First-principles data

NaLiSiH6 (1 1 0) (F-43m, #216), t_film = 7.5 Å by rSCAN -> VBM depth below vacuum 4.86 eV
monoclinic gallium oxide (1 0 0), t_film = 18.2 Å by DFT (PBE) -> VBM depth below vacuum 7.03 eV
CsCl (cesium chloride), (001)-cut slab, approx. thickness 14 Å, Ag instead of the outermost Cs by DFT (PBEsol) -> VBM depth below vacuum 7.03 eV
BiSbTe3 (C2/m, #12), two-dimensional crystal, 1L by HSE03 -> VBM depth below vacuum 5.29 eV
W2SSe3 (P2/m, #10), two-dimensional crystal, 1L by PBE+D3(BJ) (remark: doubtful) -> VBM depth below vacuum 5.34 eV
platinum palladium telluride PtPdTe4 (P2_1/c, #14), (0 1 0)-oriented surface, t_film = 6.8 Å by DFT (r2SCAN) (remark: doubtful: this method may have relaxed the cell to another structure than the given one) -> VBM depth below vacuum 5.23 eV
lithium niobium bismuth oxide Li2NbBiO6 (R-3, #148), (11-20)-oriented surface, t_film = 5.2 Å by DFT (LDA) -> VBM depth below vacuum 6.99 eV
CuPt-ordered In2AsSb (11-20), t_film = 6.7 Å by DFT (PBEsol) -> VBM depth below vacuum 4.75 eV
NbS2Cl2 (C2/m, #12), two-dimensional crystal, 1L by PBE+D3(BJ) -> VBM depth below vacuum 5.64 eV
HfSnS4 (P2/m), sheet, 2 layers by PBE+D3(BJ) -> VBM depth below vacuum 6.54 eV
rock-salt SnSe (Fm-3m), (110) surface, 12.6 Å film by DFT (r2SCAN) -> VBM depth below vacuum 4.53 eV [experimental value: SnSe (orthorhombic (GeS-type, Pnma)): ionisation energy = 4.92 eV ((100) face, XPS secondary cut-off)]
BN (boron nitride) (P-6m2, #187), two-dimensional crystal, 3 layers thick by r2SCAN+rVV10 -> VBM depth below vacuum 6.02 eV
sinoite (disilicon dinitride oxide), (0 1 0)-oriented surface, t_film = 5.5 Å by PBE0@PBE -> VBM depth below vacuum 7.69 eV
α-lithium aluminate (11-20) (R-3m, #166), t_film = 4.2 Å by DFT (PBEsol) -> VBM depth below vacuum 5.31 eV
alpha-cristobalite silica (0 0 1) (P4_12_12, #92), t_film = 8.9 Å by TPSS -> VBM depth below vacuum 8.06 eV [experimental value: SiO2 (amorphous): ionisation energy = 9.4 eV]
rock-salt lead telluride (0 0 1) (Fm-3m, #225), t_film = 9.7 Å by hybrid DFT (HSE06) -> VBM depth below vacuum 4.76 eV [experimental value: PbTe (Fm-3m): ionisation energy = 5 eV (photoemission threshold)]
Al2CS (11-20) (R3m, #160), t_film = 6.9 Å by DFT (LDA) -> VBM depth below vacuum 4.89 eV
zinc-blende SiGe (1 1 0), slab thickness 11.8 Å, H-passivated by DFT (r2SCAN) -> VBM depth below vacuum 4.59 eV
K4ZnPAs (11-20) (R3m, #160), t_film = 14.1 Å by PW91 -> VBM depth below vacuum 2.37 eV
CuGaSSe (0 1 0) (Cc, #9), t_film = 3.9 Å by DFT (LDA) -> VBM depth below vacuum 5.80 eV
brucite MgH2O2, two-dimensional crystal, 5 layers thick by HSE06@PBE -> VBM depth below vacuum 5.89 eV
barium magnesium phosphide BaMg2P2 (P-3m1, #164), (11-20)-oriented surface, t_film = 11.0 Å by PBE+D4 -> VBM depth below vacuum 4.05 eV
4H-SnS2 (P63mc), sheet, 1 layer by PBE+D3(BJ) -> VBM depth below vacuum 6.76 eV [experimental value: SnS2 (P-3m1): ionisation energy = 6.44 eV (single crystal, 300 K, slight surface contamination, possible band bending, XPS)]
GeBiSbTe4 (R3m, #160), two-dimensional crystal, 1L by rev-vdW-DF2 -> VBM depth below vacuum 5.21 eV